Calculated properties

PET-OMAD-S (machine-learned potential) gives Nb5TaN6 (Cm) a volume of 10 Å³ per atom.

PBE predicts that HgNiSi4 (P4/mmm) (at p = 6 GPa) has a volume of 16 Å³ per atom.

Tersoff (force field) gives diamond cubic Si a volume of 20 Å³ per atom. Experiment gives it a volume of 20.02 Å³/atom (diffraction).

rev-vdW-DF2 predicts that Mo3VS8 (P-6m2) has a volume of 18 Å³ per atom.

EAM (force field) gives Co3TaTi2 (Cm) a volume of 14 Å³ per atom.

MACE-MPA-0 (machine-learned potential) predicts that ordered SnSr0.5Ca0.5Zr2O6 (I4/mmm) has a volume of 15 Å³ per atom.

PBEsol gives PtPd5Ge3 (Amm2) a volume of 15 Å³ per atom.

LDA predicts that SnNiCo2 (F-43m) has a volume of 12 Å³ per atom.